DFT results

- In<sub>2</sub>O<sub>4</sub>Sr<sub>3</sub>Te<sub>2</sub> (R-3m), at 4.5 GPa: r²SCAN+D3(BJ) (remark: doubtful: it relaxed to a cell whose proportions differ from the given one's by over 8%) volume 18.9 Å³ per atom
- Al<sub>2</sub>CoCu (Cmme): HSEsol+SOC computed band gap 0.00 eV
- Al<sub>4</sub>As<sub>5</sub>In<sub>2</sub>Sb (P3m1), +1% biaxial strain in the (0001) plane: r2SCAN computed band gap 0.84 eV
- TaTiW<sub>2</sub> (P4/mmm): EAM (force field) energy relative to the Fm-3m order -33.42 meV/atom
- CsI<sub>6</sub>MnSc (P312): PET-OMat-S (machine-learned potential) lowest optical phonon at the zone centre (negative if imaginary) 29.60 cm⁻¹
- MgPb<sub>2</sub>Sn<sub>2</sub>Te<sub>5</sub> (R3m): PET-OMat-S (machine-learned potential) volume 32.7 Å³ per atom
- n-butane (C<sub>4</sub>H<sub>10</sub>): rVV10 (remark: doubtful) mean electron effective mass 1.93 electron masses
- Np2Rh2In (P4/mbm): PBEsol net magnetic moment 1.36 μB per atom
- ordered BeSiP<sub>1.5</sub>Sb<sub>0.5</sub> (C2): GLLB-SC mean electron effective mass 0.29 electron masses
- C<sub>3</sub>Hf<sub>5</sub>P<sub>2</sub> (R-3m): PBEsol volume 14.3 Å³ per atom
- ordered Cs<sub>0.5</sub>Rb<sub>1.5</sub>PBr<sub>5</sub> (Pmm2), at 0.5 GPa: HSE06 volume 36.2 Å³ per atom
- B<sub>6</sub>CrTa<sub>4</sub>Zr (P2/m): PBEsol elastic Debye temperature 542.1 K
- AgAlZr (P-62m): LDA density of states within about 0.2 eV of the Fermi level 0.402 states/eV per atom
- Cu<sub>3</sub>Rh (I4/mmm), +3.6% shear strain between [100] and [001]: r2SCAN mean distance to the nearest neighbour 2.521 Å, shortest distance from Cu to its first shell of neighbours 2.517 Å, longest distance from Cu to its first shell of neighbours 2.626 Å
- NiRuSc<sub>2</sub> (P4/mmm): r2SCAN lattice constant a 3.199 Å, lattice constant c 6.231 Å, density 6.502 g/cm³, mean distance to the nearest neighbour 2.745 Å
- Co<sub>3</sub>N (P6<sub>3</sub>22): MS1 density of states within about 0.2 eV of the Fermi level 0.564 states/eV per atom, spin polarisation near the Fermi level -13.46 %, largest spin moment on one atom 1.130 μB
- ZrTaSn2S8 (P2/m), -1.2% biaxial strain in the (100) plane: rev-vdW-DF2 density of states within about 0.4 eV of the Fermi level 0.224 states/eV per atom, energy relative to the unstrained cell 1.836 meV/atom, mean in-plane stress, positive in tension -1.014 GPa
- C<sub>2</sub>H<sub>4</sub>O<sub>2</sub>SSe (Pc), at 1.5 GPa: rVV10 volume 10.8 Å³ per atom [experiment: C2H4O2SSe (Pc) at ambient pressure: volume = 11.87 Å³/atom (173 K, diffraction)]
- CuHfLiS<sub>4</sub>Zn (P222), -2% uniaxial strain along [010]: PBEsol (remark: doubtful) hole mass (harmonic mean over directions) 1.422 m_e
- AgAlTe<sub>2</sub> (Amm2): SOGGA reflectance at 589 nm 31.39 %, refractive index at 589 nm 3.397, extinction coefficient at 589 nm 0.686, refractive index at 193 nm 1.257, extinction coefficient at 193 nm 2.030
- AlHf<sub>5</sub>Zn<sub>4</sub> (P4/mmm): PBEsol lowest optical phonon at the zone centre (negative if imaginary) 50.93 cm⁻¹
- AsMn<sub>2</sub>Rh<sub>3</sub> (P-3m1), on the lattice of Mn2Rh3Sb: vdW-DF-C09 computed band gap 0.00 eV
- CrF<sub>6</sub>Ni (R-3), -3% biaxial strain in the (0001) plane, other dimensions held: GAM net magnetic moment 0.00 μB per atom
- C28H12F4N4O2S2 (P-1), at 3 GPa: PBEsol+D3 (remark: doubtful: the gap is so narrow that the bands may be inverted) mean electron effective mass 1.50 electron masses